DFT results

[DFT-PBEsol] InScN2 (space group R3m, #160): mean electron mass = 0.20 m_e
[DFT-PBEsol] AlB2-type MgB2 (space group P6/mmm, #191): volume = 9.5 Å³/atom; vs experimental value: volume 9.68 Å³/atom (diffraction)
[DFT-PBEsol] MgZnO2 (space group R3m, #160), +2.25% uniaxial strain along [11-20]: longitudinal speed of sound in a polycrystal = 6.591 km/s, transverse speed of sound in a polycrystal = 3.135 km/s, elastic Debye temperature = 460.2 K
[DFT-PBEsol] CdPbSnSe3 (space group P3m1): volume = 25.7 Å³/atom